Q: What does HSE give for Ga2SiGeO6 in P31m (at 12 GPa)?
A: The calculated smallest direct gap is 5.554 eV and the hole effective mass (harmonic mean over directions) is 0.892 m_0.

In experiments on C18H10Cl2O2S2 (P-1), the optical gap is 2.08 eV (295 K, optical spectroscopy).
Q: What does HSE06+D3 give for C18H10Cl2O2S2 in P-1?
A: The calculated smallest direct gap is 2.077 eV.

Q: What does PBEsol+D3(BJ) give for InGa7Se7S in P3m1 (+3% biaxial strain in the (0001) plane)?
A: The calculated smallest direct gap is 0.271 eV.

In experiments on unstrained Si (Cmcm), the smallest direct gap is 1.39 eV (powder, optical absorption edge).
Q: What does B3PW91 give for open-framework Si (Si24) (+1.12% shear strain between [010] and [100])?
A: The calculated smallest direct gap is 1.592 eV.